| crystal | symmetry | system | theory | remark | mean atomic volume [Å3/atom] | measured |
|---|---|---|---|---|---|---|
| B2NP | P-4m2 | - | PBE | - | 8.8 | - |
| BaSrRu2O6 | Amm2 | +1.6% uniaxial strain along [100] | SevenNet-l3i5 (machine-learned potential) | - | 13.2 | - |
| TaCrO₂S₂ | Cmmm | - | PBE | - | 14.6 | - |
| NiNbGe₂Si₂ | C2 | - | PBEsol | - | 14.6 | - |
| GaInNAs | R3m | P = 8 GPa | MACE-MPA-0 (machine-learned potential) | - | 17.9 | - |
| TiPrO₃ | R-3c | ε_biax = -2% in the (0001) plane | PBE | - | 11.9 | - |
| GeHfO4 | Cmmm | - | revPBE | - | 11.6 | GeHfO4 (I41/a): volume = 10.34 Å³/atom (diffraction) |
| Co₂PI | P-6m2 | P = 5 GPa | SevenNet-0 (machine-learned potential) | - | 16.1 | - |
| CaFe2TiO6 | R3 | - | MACE-MPA-0 (machine-learned potential) | - | 11.4 | - |
| L12 yttrium trialuminide | Pm-3m | - | r²SCAN | - | 19.1 | - |
| GaAlP2 | P-4m2 | - | GFN1-xTB (tight binding) | - | 21.9 | - |
| zinc manganese oxide | I4₁/a | - | r²SCAN | not the ground state | 10.7 | ZnMn2O4 (I41/amd): volume = 10.80 Å³/atom (diffraction) |